Simulation summary

## La2TaNbS8 (space group No. 5)
hybrid DFT (HSE06) results
volume: 23 Å³ per atom

## Zn2Sn2AsSb3 (space group C2)
r2SCAN+D3(BJ)+SOC results
volume: 29 Å³ per atom

## Mg2CdO3 (space group No. 164)
DFT (r2SCAN) results
volume: 11 Å³ per atom

## chalcopyrite zinc germanium nitride, (001) in-plane biaxial strain of +1%
DFT-PBEsol results
volume: 11 Å³ per atom
observed: unstrained ZnGeN2 (Pna21): volume 11.40 Å³/atom (diffraction)

## TaWNb2C4 (space group Pmm2)
rev-vdW-DF2 results
volume: 11 Å³ per atom

## Mn4Co4BiSb3 (space group No. 215)
DFT-PBEsol results
volume: 16 Å³ per atom

## Ga3AlN2P2 (space group No. 160)
HISS results
volume: 15 Å³ per atom

## In2Ga2S3Se (space group No. 156), external pressure of 1.5 GPa
PET-MAD-S 1.6+D3(BJ) (machine-learned potential) results
volume: 24 Å³ per atom

## CaPdAg4 (space group No. 216), (111) in-plane biaxial strain of -0.5%
DFT (r2SCAN) results
volume: 19 Å³ per atom

## In3NP2 (space group No. 21)
DFT-PBEsol results
volume: 22 Å³ per atom

## wurtzite magnesium selenide (space group No. 186)
DFT-PBEsol results
volume: 26 Å³ per atom

## Ge3Si (space group P-6m2)
DFT-PBEsol results
volume: 22 Å³ per atom

## Mo6RuCo (space group No. 200)
optB86b-vdW results
volume: 15 Å³ per atom

## NaMoAl2F6 (space group No. 225)
r2SCAN+rVV10 results
volume: 15 Å³ per atom

## Ni5Cd (space group No. 123)
DFT (r2SCAN) results
volume: 12 Å³ per atom

## In5PSb4 (space group No. 160), (0001) in-plane biaxial strain of +3%
HISS results
volume: 34 Å³ per atom